Computed values

zinc blende GaAs
functional: PBE+rVV10L
volume per atom: 23.4 A^3/atom
experiment: volume 22.59 Å³/atom (diffraction)

orthorhombic Y<sub>3</sub>TaO<sub>7</sub> [Cmcm]
functional: PET-OMat-S+D3(BJ) (machine-learned potential)
volume per atom: 13.2 A^3/atom
experiment: Y3TaO7 (C2221): volume 13.17 Å³/atom (diffraction)

SiGe [P63mc], -3% biaxial strain in the (0001) plane
functional: LDA
volume per atom: 19.6 A^3/atom

rhombohedral YFe<sub>3</sub> [R-3m], -2% (0001) biaxial strain
functional: GGA-PBEsol
volume per atom: 13.9 A^3/atom

rhombohedral HfZr [R-3m]
functional: GGA-PBEsol
volume per atom: 21.9 A^3/atom

rhombohedral AgLiSb<sub>2</sub>F<sub>12</sub> [R-3m]
functional: GGA-PBEsol
volume per atom: 17.3 A^3/atom

monoclinic MgSiO<sub>3</sub> [Cm]
functional: rigid-ion Morse (force field)
remark: doubtful: it relaxed to a cell whose proportions differ from the given one's by over 8%
volume per atom: 10.1 A^3/atom
experiment: MgSiO3 (Pbca): volume 10.41 Å³/atom (diffraction)

ZrNb5 [P2/m]
functional: GGA-PBE
volume per atom: 18.9 A^3/atom